* Ta3VFe4P4 [Pm, monoclinic]: DFT (PBEsol) V/N 12.1 Å³/atom
* SrY2F8 [C2]: HSE06 hybrid DFT V/N 13.1 Å³/atom
* NiAg5Au2In16 [I222, orthorhombic]: DFT (PBEsol) V/N 21.3 Å³/atom
* Rb3O4F [I4/mmm, tetragonal]: SevenNet-l3i5 (machine-learned potential) V/N 21.8 Å³/atom
* LiSrBi [Pnma]: DFT (PBEsol) V/N 28.1 Å³/atom
* LuAlH4F2 [I4/mmm, tetragonal]: DFT (PBEsol) V/N 13.9 Å³/atom
* MnNiGe [Cmcm, orthorhombic]: DFT (PBEsol) V/N 12.0 Å³/atom
* baddeleyite titanium dioxide: DFT (PBEsol) V/N 9.6 Å³/atom; vs expt.: volume 8.68 Å³/atom (diffraction)
* CaFAt [P4/nmm, tetragonal]: PET-MAD-S 1.6+D3(BJ) (machine-learned potential) V/N 25.9 Å³/atom
* LuCuSrSe3 [Cmcm, orthorhombic]: PET-OMat-S (machine-learned potential) V/N 24.0 Å³/atom
* Ca2LaYGa4Si3Ge [Cm]: r2SCAN meta-GGA V/N 21.8 Å³/atom
* Cs4TeSSe4 [Cm, monoclinic]: r2SCAN meta-GGA V/N 39.7 Å³/atom